Computed values

formula  space group  system  theory  remark  result  expt.
BiSbS3  R3m  -  PBE+D3(BJ)  -  density 5.780 g/cm³; mean distance to the nearest neighbour 2.735 Å; lattice constant a 3.946 Å; lattice constant c 27.29 Å; mean distance from the S site to its first shell of neighbours 2.808 Å  -
hcp Ir  P63/mmc  -  PBEsol  -  density 22.56 g/cm³; mean distance to the nearest neighbour 2.708 Å; lattice constant a 2.721 Å; lattice constant c 4.411 Å; shortest distance from Ir to another atom 2.708 Å  Ir (Fm-3m): density 22420 kg/m³, or 22.42 g/cm³ (at STP)
IrBaO3  Pm-3m  -  r2SCAN  -  density 9.512 g/cm³; mean distance to the nearest neighbour 2.187 Å; lattice constant a 4.039 Å; mean distance from the Ir site to its 6 nearest neighbours 2.020 Å  a = 4.101 Å (diffraction); IrBaO3 (9R, C2/m): density 8.84 g/cm³ (crystallographic density)
Mo2WTaAs4  Pmm2  -  PBE  -  density 10.66 g/cm³; mean distance to the nearest neighbour 2.572 Å; lattice constant a 3.367 Å; lattice constant b 6.785 Å; lattice constant c 11.68 Å; mean distance from the As site to its 6 nearest neighbours 2.581 Å  -
Al2LuLaO6  P21/c  -  r2SCAN  -  density 5.976 g/cm³; mean distance to the nearest neighbour 1.856 Å; lattice constant a 9.242 Å; lattice constant b 5.253 Å; lattice constant c 5.320 Å; β of the conventional cell 93.48 °  -
Ga2NP  P-6m2  -  rev-vdW-DF2  -  density 4.263 g/cm³; mean distance to the nearest neighbour 2.110 Å; lattice constant a 3.655 Å; lattice constant c 6.207 Å; mean distance from the Ga site to its 3 nearest neighbours 2.110 Å  -
PbMgO3  R3c  -  PBEsol  -  density 7.661 g/cm³; mean distance to the nearest neighbour 2.076 Å; lattice constant a 5.407 Å; lattice constant c 14.36 Å; mean distance from the Pb site to its 6 nearest neighbours 2.207 Å  -
Al3LaC3  P63/mmc  -  PBEsol  -  density 4.563 g/cm³; mean distance to the nearest neighbour 2.132 Å; lattice constant a 3.473 Å; lattice constant c 17.83 Å; mean distance from the La site to its 6 nearest neighbours 2.683 Å  -
MoNbSe3Te  P3m1  -  rev-vdW-DF2  -  density 6.849 g/cm³; mean distance to the nearest neighbour 2.608 Å; lattice constant a 3.428 Å; lattice constant c 26.37 Å; mean distance from the Nb site to its 6 nearest neighbours 2.645 Å  -
ordered SrZr0.5Ti0.5O3  I4/m  -  PBE  -  density 5.161 g/cm³; mean distance to the nearest neighbour 2.125 Å; lattice constant a 5.688 Å; lattice constant c 8.162 Å; mean distance from the Zr site to its 6 nearest neighbours 2.098 Å  -
FeBiO3  R3m  -  PBE  not the ground state  density 8.245 g/cm³; mean distance to the nearest neighbour 2.012 Å; lattice constant a 5.553 Å; lattice constant c 7.078 Å; mean distance from the Fe site to its 6 nearest neighbours 1.997 Å  FeBiO3 (R3c): density 8.37 g/cm³
ReHf2WS5Se3  Pm  -  r2SCAN+D3(BJ)  -  density 7.511 g/cm³; mean distance to the nearest neighbour 2.469 Å; lattice constant a 5.892 Å; lattice constant b 3.339 Å; lattice constant c 12.64 Å; β of the conventional cell 91.09 °  -
MnTe  I-4m2  -  PBE  -  density 4.962 g/cm³; mean distance to the nearest neighbour 2.708 Å; lattice constant a 4.459 Å; lattice constant c 6.146 Å; mean distance from the Te site to its 4 nearest neighbours 2.708 Å  MnTe (hexagonal, P63/mmc): density 6 g/cm³ (298 K)
rock-salt ScS  -  (110) in-plane biaxial strain of -0.75%  PBEsol  -  density 3.772 g/cm³; mean distance to the nearest neighbour 2.557 Å; shortest distance from S to its first shell of neighbours 2.557 Å; longest distance from S to its first shell of neighbours 2.575 Å; strain normal to the (110) plane 0.637 %  unstrained ScS (Fm-3m): density 3.59 g/cm³ (pycnometry)
Ba2TiSnO6  P4/mmm  -  PBE  -  density 6.476 g/cm³; mean distance to the nearest neighbour 2.185 Å; lattice constant a 4.106 Å; lattice constant c 8.171 Å; mean distance from the Ba site to its 12 nearest neighbours 2.899 Å  -
NaLuSSe  I41md  -  r2SCAN  -  density 5.692 g/cm³; mean distance to the nearest neighbour 2.719 Å; lattice constant a 5.580 Å; lattice constant c 11.58 Å; mean distance from the Na site to its 5 nearest neighbours 2.832 Å  -